Q: What does DFT-PBEsol give for monoclinic Sc3InN4 (C2/m) (C2/m ordering, 42% unlike pairs)?
A: The atomic volume is 11.5 A^3/atom.

Q: What does optB88-vdW give for NbVO5 (Cm) (+2.4% biaxial strain in the (010) plane)?
A: The atomic volume is 13.7 A^3/atom.

Q: What does DFT-PBEsol give for Ni3S4 (Fd-3m) (-1.6% biaxial strain in the (001) plane)?
A: The atomic volume is 14.2 A^3/atom.
In the lab, unstrained Ni3S4 (Fd-3m) shows a volume of 16.05 Å³/atom (diffraction).

Q: What does DFT-PBE give for Co3O4 (Fd-3m) (at 1.5 GPa)?
A: The atomic volume is 9.4 A^3/atom.
When Co3O4 (Fd-3m) at ambient pressure is measured, the volume is 9.43 Å³/atom (296 K, diffraction).

Q: What does DFT (LDA) give for rhombohedral Fe2S3 (R-3c)?
A: The atomic volume is 12.9 A^3/atom.

Task: estimate the DFT-PBEsol result for FeAsS (P21/c) (-1% biaxial strain in the (100) plane).
Answer: atomic volume 13.7 A^3/atom
When unstrained FeAsS (P21/c) is measured, the volume is 14.62 Å³/atom (diffraction).

Task: estimate the revPBE result for hexagonal CaMg4Zr (P-6m2).
Answer: atomic volume 25.6 A^3/atom

Task: estimate the DFT (LDA) result for Al4PAs3 (Cc).
Answer: atomic volume 21.7 A^3/atom

Q: What does DFT-PBEsol give for trigonal Sn2GeTe3 (P-3m1) (biaxial ε_∥ = +1%, (11-20) plane)?
A: The atomic volume is 29.6 A^3/atom.

Q: What does PET-MAD-S 1.6 (machine-learned potential) give for orthorhombic Ge5Si (Imm2)?
A: The atomic volume is 22.4 A^3/atom.

Q: What does DFT-PBEsol give for trigonal GaB2As3 (P3m1)?
A: The atomic volume is 16.3 A^3/atom.

Task: estimate the SevenNet-0 (machine-learned potential) result for Zn3Sb2 (Pn-3m) (at 1.5 GPa).
Answer: atomic volume 25.2 A^3/atom

Task: estimate the LDA+U result for SrCaNb2O6 (P4/mmm).
Answer: atomic volume 12.5 A^3/atom

Q: What does DFT-r2SCAN give for monoclinic WMoN2 (Cc) (biaxial ε_∥ = -3%, (001) plane)?
A: The atomic volume is 9.8 A^3/atom.

Q: What does DFT-r2SCAN give for tetragonal InGaN2 (P-4m2)?
A: The atomic volume is 13.5 A^3/atom.

Task: estimate the DFT-PBE result for tetragonal SrAgSeCl (P4/nmm).
Answer: atomic volume 24.9 A^3/atom

Task: estimate the PBEsol+D3(BJ) result for In7P3Sb4 (Imm2).
Answer: atomic volume 30.0 A^3/atom

Q: What does r2SCAN+D3(BJ) give for monoclinic NbW2MoS5Te3 (Pm) (biaxial ε_∥ = -1%, (001) plane)?
A: The atomic volume is 20.7 A^3/atom.

Task: estimate the DFT-PBEsol result for trigonal MgZn3O4 (P3m1) (P = 12 GPa).
Answer: atomic volume 11.0 A^3/atom

Q: What does AM05 give for trigonal Ba3SrTa2O9 (P-3m1) (biaxial ε_∥ = +1%, (11-20) plane)?
A: The atomic volume is 15.8 A^3/atom.
Experiment gives unstrained Ba3SrTa2O9 (P63/mmc) a volume of 16.34 Å³/atom (diffraction).

Task: estimate the DFT-PBEsol result for trigonal WMoAl10 (P312) (biaxial ε_∥ = +2%, (0001) plane).
Answer: atomic volume 15.7 A^3/atom

Q: What does MACE-MPA-0 (machine-learned potential) give for tetragonal GeZrO3 (P4mm)?
A: The atomic volume is 14.6 A^3/atom.

Task: estimate the SevenNet-l3i5 (machine-learned potential) result for SrSbO3 (Pm-3m).
Answer: atomic volume 14.9 A^3/atom

Q: What does rigid-ion Morse (force field) give for MgZnSn2O6 (R3) (-1.2% biaxial strain in the (0001) plane)?
A: The atomic volume is 11.2 A^3/atom.